PBE predicts that Cu2BiSb [P-6m2] (-2% biaxial strain in the (0001) plane) has an atomic volume of 20 Å3/atom.

PET-OMAD-S+D3(BJ) (machine-learned potential) gives InGa3AlSb5 [R3m] (-1% biaxial strain in the (0001) plane) an atomic volume of 28 Å3/atom.

PBE gives Hg2Cd2S3Se [P3m1] an atomic volume of 27 Å3/atom.

SevenNet-0 (machine-learned potential) predicts that LiMoPO5 [Pnma] has an atomic volume of 12 Å3/atom.

PBEsol gives NbMo3 [P2/m] an atomic volume of 16 Å3/atom.

Experimentally, CdS (F-43m) has a volume of 24.81 Å³/atom (diffraction). SevenNet-0 (machine-learned potential) predicts that zincblende cadmium sulfide [F-43m] has an atomic volume of 26 Å3/atom.

PBE predicts that CdPbSi2O7 [C2] has an atomic volume of 13 Å3/atom.

In experiments on unstrained TiS (P63/mmc), the volume is 15.18 Å³/atom (diffraction). LDA gives titanium monosulfide [P63/mmc] (+1.5% biaxial strain in the (0001) plane) an atomic volume of 14 Å3/atom.